crystal  symmetry  case  method  V/N [Å³ per atom]  expt.
BeGa₂₃Nb₅PO₄₈  Cm, #8  -  r2SCANh  11.1  -
ditantalum carbide  R3̄m, #166  -  r2SCAN  13.9  Ta2C (P-3m1): volume = 13.77 Å³/atom (293 K, diffraction)
Cu₂InAlTe₄  I4̄2m, #121  -  HSE06+D3  27.6  -
NaLiMgSiTe4  Pc  -  HSE06  32.9  -
TlZnOF₃  Pmn2₁, #31  -  r2SCAN+rVV10  13.2  -
CoNi₂OsRh₂Pt₃  I4mm, #107  -  r2SCAN  13.4  -
YBiAl₂O₆  Pmn2₁, #31  -  r2SCAN  10.5  -
PdThOTe  P4/nmm  -  HSE06  19.1  -
Mg3Nb6O11  P-3m1  -  HSE06  11.7  volume = 11.80 Å³/atom (diffraction)
silver nickel oxide  P2₁/m, #11  -  r2SCAN  11.5  AgNiO2 (R-3m): volume = 11.45 Å³/atom (diffraction)
NaGdAu₁₄Se₁₆  C2/m, #12  -  r2SCAN+rVV10  23.8  -
alpha-SrCr₂O₄  -  -  r2SCAN+U  12.6  volume = 12.51 Å³/atom (diffraction)
Nb₃Al₃C  Fd3̄m, #227  -  r2SCAN  14.7  -
Ba₆Cu₄Sc₃InO₁₀Se₄  Amm2, #38  -  r2SCAN  17.5  -
CaAl₃BO₇  P2₁/c, #14  -  HSE06  11.3  -
Pb₂MgZn₇Sn₂O₈  P1, #1  -  r2SCAN+rVV10  15.5  -
BiScTiO6  I4  -  r2SCAN  15.1  -
Ni₃SbAs  P6̄m2, #187  -  r2SCAN  14.2  -
Sc₃Hf₂TiC₄  C2/m, #12  -  r2SCAN  14.8  -
Ca₄Pt  I4/mmm, #139  -  r2SCAN  36.4  -
SrZn₁₅TeS₁₅  Pmn2₁, #31  -  r2SCANh  20.8  -
Ra2BaTe3  P-3m1  -  HSE06  46.1  -
Mg₆Zn₁₆InGaTe₂₄  P1, #1  NM calculation  HSEsol  29.6  -
Au₂GeP₃  Pc, #7  -  r2SCAN  19.3  -